Ba2MgCu3Sb4 [P-4m2]
functional: r²SCAN
density of states within about 0.4 eV of the Fermi energy: 0.160 states/eV per atom

Co₂NiFeZr₈ [P42₁2], (2,2) superlattice
functional: GGA-PBEsol
formation energy per atom: -0.27 eV atom⁻¹

SnAgCuMgTe₄ [P2], (2,2) superlattice
functional: r²SCAN
atomic volume: 31.7 Å^3/atom

Zn₆PtNi [P4/mmm], (1,1) superlattice
functional: r²SCAN
atomic volume: 13.3 Å^3/atom

Co₂Ru₂TiHfSc₂ [P4mm], (1,1) superlattice
functional: GGA-PBEsol
atomic volume: 14.9 Å^3/atom

MgSrBa₂Se₄ [P2/m]
functional: r²SCAN
atomic volume: 31.0 Å^3/atom

LaCdSi [I41md]
functional: GGA-PBEsol
formation energy per atom: -0.51 eV atom⁻¹

AlB2-type ZrB2 [P6/mmm]
functional: TM
formation energy per atom: -1.11 eV atom⁻¹
experimental value: formation enthalpy = -78 kcal/mol (C32, 298 K)

CoSeS [Pmn2₁]
functional: r²SCAN
density of states within about 0.4 eV of the Fermi energy: 0.295 states/eV per atom
electron spin polarization in an energy window around EF: 99.35 %
largest local magnetic moment (spin contribution): 1.094 μ_B

MnCoFe6Pd2Ni2 [Pm], 2 + 2 superlattice
functional: HSE
calculated E_gap: 0.00 eV

ordered Mo₀.₅W₀.₅N₂ [P-6m2], (1,1) superlattice
functional: optB86b-vdW
calculated E_gap: 1.08 eV

GaAl₄Mn₂Ge [P-3m1], (2,2) superlattice
functional: r²SCAN
net magnetization: 0.21 μ_B/atom

YLuLa6O2 [Pmma], 2 + 2 superlattice
functional: r2SCAN+D3(BJ)-ATM
formation energy per atom: -1.25 eV atom⁻¹

HgInGaS4 [I-4], 1 + 1 superlattice
functional: PET-OMat-S (machine-learned potential)
atomic volume: 25.7 Å^3/atom

Sn₂ZnMgSb₄ [P222₁], (2,2) superlattice
functional: HSE
Mg–neighbour distance averaged over the 4 closest atoms: 2.794 Å

AlNiTcTi [F-43m]
functional: GGA-PBEsol
remark: doubtful: the average over energy may be far from the value at the Fermi level itself, and can even change the other way
density of states within about 0.4 eV of the Fermi energy: 0.415 states/eV per atom

ScCsO₂ [R-3m]
functional: PBEsol+U
hole effective mass mh* harmonically averaged over directions: 0.972 mₑ
Hill shear modulus: 57.84 GPa
aggregate Young's modulus Y (VRH): 146.1 GPa
elastic stiffness c11: 222.7 GPa
elastic stiffness c12: 67.73 GPa
elastic stiffness c13: 35.11 GPa

PtTi₃ [Pm-3m]
functional: LDA
calculated E_gap: 0.00 eV
experimental value: PtTi3 (A15, Pm-3n): band gap = 0 eV (a metal, no gap)

ZnSnSSe [P3m1]
functional: r2SCAN+rVV10
lattice constant a: 3.858 Å
lattice constant c: 15.88 Å
density ρ: 4.788 g cm⁻³
average distance from each atom to its closest neighbor: 2.482 Å
S–neighbour distance averaged over the 3 closest atoms: 2.267 Å

ZrNbC [P-3m1], 4 + 4 superlattice
functional: HSE
remark: doubtful: it includes the strain energy of another functional's geometry
formation energy per atom: -0.67 eV atom⁻¹

CuCo₂Ti [P4/mmm]
functional: LDA
net magnetization: 0.15 μ_B/atom

HfScN₂ [P4/mmm]
functional: optB88-vdW
remark: doubtful: it includes the strain energy of another functional's geometry
formation energy per atom: -2.37 eV atom⁻¹

AuAgTi₂ [Pmm2], (1,1) superlattice
functional: GGA-PBEsol
density of states within about 0.4 eV of the Fermi energy: 1.139 states/eV per atom
electron spin polarization in an energy window around EF: 4.57 %
maximum phonon frequency at Γ (simulation cell): 233.9 cm^-1
largest local magnetic moment (spin contribution): 0.381 μ_B

SnPbCdZnK₂Rb₂ [Cm], (1,1) superlattice
functional: r²SCAN
formation energy per atom: -0.25 eV atom⁻¹

W₃NbTa₂ [R-3m]
functional: r²SCAN
density ρ: 15.84 g cm⁻³
average distance from each atom to its closest neighbor: 2.797 Å
lattice constant a: 5.285 Å
lattice constant c: 13.08 Å
W–neighbour distance averaged over the 6 closest atoms: 2.649 Å

ordered YSi₁.₅Ge₁.₅ [Amm2], (1,1) superlattice
functional: AM05
remark: doubtful: it includes the strain energy of another functional's geometry
formation energy per atom: -0.47 eV atom⁻¹

CaIrPtSiGe [Pmm2], 1 + 1 superlattice
functional: LDA
density of states within about 0.4 eV of the Fermi energy: 0.365 states/eV per atom

MoPt2 [I4/mmm]
functional: r2SCAN+SOC
atomic volume: 15.2 Å^3/atom
experimental value: MoPt2 (Immm): volume = 14.77 Å³/atom (diffraction)

RuO2 [P42/mnm]
functional: GGA-PBEsol
density of states within about 0.4 eV of the Fermi energy: 0.685 states/eV per atom

Ni₂Co₂Nb₃Ta [Cm], (2,2) superlattice
functional: GGA-PBEsol
atomic volume: 14.0 Å^3/atom

MoSi2-type ZnTi₂
functional: r²SCAN
formation energy per atom: -0.19 eV atom⁻¹

ZrTiSiGe [Pmm2], 2 + 2 superlattice
functional: GGA-PBEsol
Si–neighbour distance averaged over the 12 closest atoms: 2.855 Å